compound, symmetry, system, functional, result, observed
Lu2AsO2, Ibam, -, HSE06, theoretical energy band gap 0.93 eV, -
Li5La2Ni2N4, I4/mmm, (0 0 1) surface plane, "PET-MAD, on a structure that it relaxed and DFT didn't", "ΔE_ads of O* (MLFF energy, MLFF-optimised geometry) 0.75 eV", -
CsLiWS4, I-4, start: r²SCAN, G0W0@r²SCAN, lowest direct QP gap from one-shot GW starting from r2SCAN 3.73 eV; smallest vertical gap minus band gap by single-shot GW on r2SCAN orbitals 0.12 eV, -
Cu3BI6, P1, -, HSE06+D3, ΔHf -0.13 eV per atom, -
KAuBr2, Pa-3, -, r2SCAN, bulk modulus B0 10 GPa, -
TiRhAs, Pnma, -, r2SCAN, theoretical energy band gap 0.00 eV, -
Rh3Zn5, Cmmm, -, r²SCAN+rVV10, ΔHf -0.43 eV per atom, -
Li5Sb, P6/mmm, -, PBE, atomic volume 17.6 A^3/atom, -
CaMnO3, Pnma, -, r²SCAN+U, bulk modulus B0 194 GPa, "bulk modulus 171 GPa (orthorhombic perovskite, powder, angle-dispersive XRD under pressure)"
BiPtI, P4_2/mmc, -, r²SCAN+rVV10, density 9.52 g/cm³; E_hull (compound itself excluded from the hull) 61 meV per atom; cohesive energy (E_coh) 3.66 eV per atom; total DOS at the Fermi energy 0.42 per eV per atom, -
Np2Rh2Sn, P4/mbm, -, PBE, atomic volume 20.9 A^3/atom, -
SbF5, P2_1, -, r²SCAN+U, density 3.66 g/cm³, -